crystal	space group	case	lab value	functional	enthalpy of formation [eV/atom]
orthorhombic Bi2Hf	#58	-	-	r2SCAN+rVV10	-0.20
ramsdellite-type titanium dioxide	-	-	TiO2 (rutile, P42/mnm): formation enthalpy = -945 kJ/mol (298 K)	r2SCAN+rVV10	-3.32
orthorhombic AgSn4	#68	-	-	DFT-r2SCAN	0.15
orthorhombic In5Pd2Sc4	#55	spin polarisation off	-	DFT-r2SCAN	-0.64
Sr2Ti2As2OF2	I4/mmm	-	-	DFT-r2SCAN	-2.64
monoclinic CoO7P2	#14	-	-	r2SCAN+U	-1.88
orthorhombic BeS3V	#36	-	-	DFT-r2SCAN	-0.79
double perovskite CdO6Sr2W	#14	-	-	DFT-r2SCAN	-2.63
cubic ordered CaTe0.25S0.75	#221	-	-	DFT-HSE06	-2.11
orthorhombic F4Li2Mg	#55	-	-	r2SCAN+rVV10	-3.45
orthorhombic O3PdSr2	#71	-	-	DFT-r2SCAN	-2.28
cubic AsGaNi6	#225	-	-	DFT-r2SCAN	-0.21
cubic thallium hexachloroplatinate	#225	-	-	r2SCAN+rVV10	-1.04
trigonal Al2DyGe2	#164	-	-	DFT-r2SCAN	-0.49
orthorhombic BeCsGdTe3	#63	-	-	DFT-r2SCAN	-1.23
ScCo2	Fd-3m	no spin	ScCo2 (Fd-3m): formation enthalpy = -97.49 kJ/mol (powder, direct synthesis calorimetry)	DFT-r2SCAN	-0.13
hexagonal NSnTi2	#194	-	-	DFT-r2SCAN	-1.15
rhombohedral NiSiSr2	#160	-	-	DFT-PBEsol	-0.39
Ba3Sn2O7	I4/mmm	-	-	r2SCAN+rVV10	-2.64
monoclinic calcium metavanadate	#12	-	formation enthalpy = -2.683 eV/atom (298 K)	DFT-r2SCAN	-2.83
triclinic Hf3O8Sn	#1	-	-	PBE0	-3.13
orthorhombic Ni2YZr	#38	-	-	DFT-r2SCAN	-0.36
monoclinic C3N2Ti8	#12	-	-	DFT-r2SCAN	-1.18
CuAu-ordered GaAs0.5P0.5	-	-	-	DFT-r2SCAN	-0.48
cubic GaOTi3	#221	-	-	DFT-PBEsol	-1.32
tetragonal IrLa5S4	#87	-	-	DFT-r2SCAN	-2.09
Hf3PtC	Cmcm	-	-	DFT-r2SCAN	-0.99
rhombohedral PtRhTe3	#166	-	-	r2SCAN+D4	-0.41
orthorhombic InNaO4Sn	#26	-	-	r2SCAN+rVV10	-1.96
tetragonal Be2P4SiSn	#82	-	-	DFT-HSE06	-0.36
Zn4Te3S	Pmn21	-	-	DFT-r2SCAN	-0.64
Na2SeO4	P21/c	-	Na2SeO4 (rhombic, Fddd): formation enthalpy = -1101 kJ/mol (298 K)	r2SCAN+rVV10	-1.30